We ran r²SCAN on spinel LiTi2O4 and found that its modulus of rigidity is 74 GPa and its Young's modulus E is 189 GPa. When orthorhombic Lu2Hf3ZrC3N3 (space group Pmma) is calculated with r²SCAN, the modulus of rigidity is 184 GPa and the Young's modulus E is 434 GPa. We ran r2SCAN+rVV10 on trigonal BaSr8In12Se15 (space group P31m) and found that its modulus of rigidity is 23 GPa and its Young's modulus E is 57 GPa. When trigonal AlGeTe (space group P-3m1) is calculated with r2SCAN+rVV10, the modulus of rigidity is 21 GPa and the Young's modulus E is 52 GPa. When cubic KBa7Sc4Nb4O24 (space group P-43m) is calculated with r²SCAN, the modulus of rigidity is 95 GPa and the Young's modulus E is 238 GPa. We ran r2SCAN+rVV10 on orthorhombic carbon (space group Immm) and found that its modulus of rigidity is 36 GPa and its Young's modulus E is 86 GPa. In experiments on C (diamond, Fd-3m), the shear modulus is 534.3 GPa (Brillouin scattering) and the Young's modulus is 1140 GPa. We ran r²SCAN on trigonal CsLi17Nb18O36 (space group P-3) and found that its modulus of rigidity is 89 GPa and its Young's modulus E is 218 GPa. We ran r2SCAN+rVV10 on orthorhombic In2Se5 (space group P2_12_12_1) and found that its modulus of rigidity is 11 GPa and its Young's modulus E is 27 GPa. When alpha2-trititanium aluminide is calculated with GGA-PBEsol, the modulus of rigidity is 63 GPa and the Young's modulus E is 161 GPa. Measurements on Ti3Al (P63/mmc) find a shear modulus of 59 GPa and a Young's modulus of 145 GPa (polycrystal, 298 K, stoichiometric binary). When Ti6Ta3Au4C6 (space group R-3m) is calculated with r²SCAN, the modulus of rigidity is 95 GPa and the Young's modulus E is 245 GPa. When orthorhombic Sc2WO6 (space group Pbcn) is calculated with r²SCAN, the modulus of rigidity is 77 GPa and the Young's modulus E is 203 GPa. When monoclinic RhPt3Sb4 (space group P2/m) is calculated with r²SCAN, the modulus of rigidity is 39 GPa and the Young's modulus E is 108 GPa. When RbSbO3 (space group Pn-3) is calculated with r2SCAN+rVV10, the modulus of rigidity is 56 GPa and the Young's modulus E is 141 GPa. We ran r²SCAN on tetragonal Ta3Os (space group P4/nmm) and found that its modulus of rigidity is 107 GPa and its Young's modulus E is 283 GPa. We ran r²SCAN on rhombohedral ZrTa2SnC2 (space group R-3m) and found that its modulus of rigidity is 105 GPa and its Young's modulus E is 261 GPa. When stannite-type Cu2ZnGeTe4 is calculated with r2SCAN+rVV10, the modulus of rigidity is 26 GPa and the Young's modulus E is 68 GPa. We ran r²SCAN on tetragonal CoNi12Ga2Sb (space group P4/mmm) and found that its modulus of rigidity is 89 GPa and its Young's modulus E is 232 GPa. When cubic CdTe2 (space group Pa-3) is calculated with r2SCAN+rVV10, the modulus of rigidity is 18 GPa and the Young's modulus E is 47 GPa. We ran r2SCAN+D4 on 1T-niobium disulphide and found that its modulus of rigidity is 30 GPa and its Young's modulus E is 73 GPa. When Ti4TaTe4 (space group I4/m) is calculated with r²SCAN, the modulus of rigidity is 33 GPa and the Young's modulus E is 80 GPa. We ran r2SCAN+U on tetragonal Bi2CoO4 (space group P-42_1c) and found that its modulus of rigidity is 23 GPa and its Young's modulus E is 61 GPa. When Lu3CuO6 (space group P-1) is calculated with r2SCAN+U, the modulus of rigidity is 76 GPa and the Young's modulus E is 197 GPa. We ran r²SCAN on hexagonal LaCo2Al3 (space group P6/mmm) and found that its modulus of rigidity is 66 GPa and its Young's modulus E is 162 GPa. When triclinic Cu5AuGe5BO18 (space group P1) is calculated with r2SCAN+U, the modulus of rigidity is 27 GPa and the Young's modulus E is 71 GPa. When NaV2O4 (space group Pmmn) is calculated with r2SCAN+U, the modulus of rigidity is 43 GPa and the Young's modulus E is 110 GPa. We ran r²SCAN on trigonal Ca2AgCd3As4 (space group P-3m1) and found that its modulus of rigidity is 26 GPa and its Young's modulus E is 68 GPa. When LiCo6Ge6 (space group P6/mmm) is calculated with r²SCAN, the modulus of rigidity is 105 GPa and the Young's modulus E is 261 GPa. When BaBr2 (space group P-3m1) is calculated with r2SCAN+rVV10, the modulus of rigidity is 5 GPa and the Young's modulus E is 14 GPa. We ran r2SCAN+U+rVV10 on monoclinic Ni2V4MoO15 (space group C2/m) and found that its modulus of rigidity is 50 GPa and its Young's modulus E is 127 GPa. When hexagonal YZrOs4 (space group P6_3mc) is calculated with r²SCAN, the modulus of rigidity is 74 GPa and the Young's modulus E is 202 GPa. We ran r²SCAN on orthorhombic KAcSiO4 (space group Pnma) and found that its modulus of rigidity is 36 GPa and its Young's modulus E is 97 GPa. When tetragonal Ac2TeSe (space group I4_1/amd) is calculated with r2SCAN+rVV10, the modulus of rigidity is 24 GPa and the Young's modulus E is 65 GPa.